Simulation summary

r2SCAN run on hexagonal BaIr2O6(10-13) surface (P6_3/mcm) finished: specific surface energy = 0.85 J/m2
r2SCAN run on Ti33Ge2Si13 (I422), neutral Ti vacancy finished: net magnetic moment of the vacancy supercell relative to the pristine supercell = 0.00 μ_B
HSE06 run on InTe (P63/mmc) finished: calculated energy gap = 1.07 eV [experiment: InTe (P63/mmc): band gap = 1.8 eV (film, 2 layers, scanning tunnelling spectroscopy)]
r2SCAN run on rhombohedral Li2CaHf2N4 (R-3m) finished: calculated minimum direct energy gap = 2.25 eV
HSE06 run on BaSrTiO4 (Pnma) finished: calculated energy gap = 3.46 eV
r2SCAN run on rhombohedral Pa3AsN4 (R-3m) finished: G-modulus = 91 GPa, Young's modulus E = 235 GPa
r2SCAN run on Na2CaCl4 (Pbam) finished: mass per unit volume = 2.19 g/cm³, ΔE vs. competing phases = 13 meV per atom, atomization energy per atom = 3.70 eV atom⁻¹
HSEsol run on CaTh3CN3 (Pm-3m) finished: calculated energy gap = 0.00 eV
r2SCAN run on cubic TaFeSn (F-43m) finished: maximum local moment m_max = 1.60 μ_B, Js = 0.22 T, magnitude of the spin polarization at the Fermi level = 100 %, ferromagnetic stabilization energy relative to the lowest competing magnetic order = 19 meV per magnetic atom
r2SCAN+rVV10 run on CrB-type YCo finished: mass per unit volume = 5.95 g/cm³, ΔE vs. competing phases = 10 meV per atom, atomization energy per atom = 4.75 eV atom⁻¹, N(EF) = 0.26 per eV per atom
r2SCAN run on orthorhombic NiAl3 (nickel trialuminide) (Cmcm), (010) slab, nonmagnetic calculation finished: specific surface energy = 1.44 J/m2
r2SCANh run on VMoO5 (Pnma) finished: calculated minimum direct energy gap = 1.61 eV, mass per unit volume = 4.08 g/cm³, ΔE vs. competing phases = 52 meV per atom [experiment: VMoO5 (P4/n): band gap = 1.6 eV (photoacoustic spectroscopy)]
r2SCAN+rVV10 run on monoclinic La4Si2PO8Cl (P2_1) finished: net spin moment = 0.00 μ_B/atom
r2SCAN run on tetragonal BeAl2Ge2O8(110) surface (I4_1/acd), another termination finished: specific surface energy = 2.35 J/m2
r2SCAN+U run on Ca4Ni4CrO3(PO4)(P2O7)3 (P1) finished: net spin moment = 0.00 μ_B/atom
r2SCAN run on monoclinic Y4Zr5W2C8 (C2/m) finished: mean atomic volume = 15.3 Å3/atom